First-principles data

calcium tin germanide (CaSnGe2) (space group P4/mmm)
functional: AM05
formation energy: -0.33 eV per atom

zinc tin oxide (ZnSnO2) (space group P4mm)
functional: vdW-DF-cx
formation energy: -1.33 eV per atom

ZrCuSn2 intermetallic (space group P4/nmm)
functional: PBEsol
formation energy: -0.40 eV per atom

Co2PtNi intermetallic (space group Cmmm)
functional: revTPSS
remark: doubtful: it includes the strain energy of another functional's geometry
formation energy: -0.02 eV per atom

ruthenium niobium oxide (RuNb3O8) (space group Immm)
functional: PBEsol
formation energy: -2.36 eV per atom

Zn5Sn intermetallic (space group R32)
functional: PBE
formation energy: 0.09 eV per atom

cadmium zinc tin antimonide (CdZnSn2Sb4) (space group I-4)
functional: MACE-MPA-0 (machine-learned potential)
formation energy: -0.04 eV per atom

V4C3Si (space group P63/mmc)
functional: PBE
remark: doubtful: it includes the strain energy of another functional's geometry
formation energy: -0.56 eV per atom

ordered Sn0.25Ge0.375Si0.375 (space group P3m1)
functional: PBE
formation energy: 0.13 eV per atom

Zn4SSeTe2 (space group Pm)
functional: PET-OMat-S+D3(BJ) (machine-learned potential)
formation energy: -0.52 eV per atom

cesium indium molybdenum oxide (CsInMo2O8) (space group P-3m1)
functional: r2SCAN
formation energy: -2.19 eV per atom

Heusler MnNi2Sn
functional: MACE-MPA-0 (machine-learned potential)
formation energy: -0.19 eV per atom
measured: formation enthalpy = -118.8 kJ/mol (298 K, direct reaction calorimetry)

Ge3N4 (space group I-43d)
functional: r2SCAN
remark: doubtful: it includes the strain energy of another functional's geometry
formation energy: -0.11 eV per atom
measured: Ge3N4 (phase not stated): formation enthalpy = -65.3 kJ/mol (298 K)

LaNbSe6, sheet
functional: r2SCAN
remark: doubtful: it includes the strain energy of another functional's geometry
formation energy: -0.95 eV per atom

Sn2SSe2Te (space group P3m1)
functional: LDA
formation energy: -0.16 eV per atom

TiGeO4 (space group Cmmm)
functional: r2SCAN
remark: doubtful: it includes the strain energy of another functional's geometry
formation energy: -2.60 eV per atom

ordered In0.5Ga0.5P (space group P3m1)
functional: PET-OMAD-S (machine-learned potential)
formation energy: -0.27 eV per atom

Zr4GeP7 (space group Pm)
functional: LDA
remark: doubtful: it includes the strain energy of another functional's geometry
formation energy: -1.07 eV per atom

IrCu intermetallic (space group R-3m), initially C2/m
functional: RPBE
formation energy: 0.10 eV per atom

ScNiZn2 (space group Fm-3m)
functional: r2SCAN
remark: doubtful: it includes the strain energy of another functional's geometry
formation energy: -0.32 eV per atom

spinel Y2ZnSe4
functional: PBEsol
formation energy: -1.50 eV per atom

niobium rhodium germanide (NbRh6Ge6) (space group P6/mmm)
functional: MACE-MPA-0 (machine-learned potential)
formation energy: -0.39 eV per atom

C3Si5 (space group Cm)
functional: PBEsol
formation energy: 0.47 eV per atom

palladium nickel silicide (PdNiSi2) (space group Pmn21)
functional: PET-OMat-S (machine-learned potential)
formation energy: -0.45 eV per atom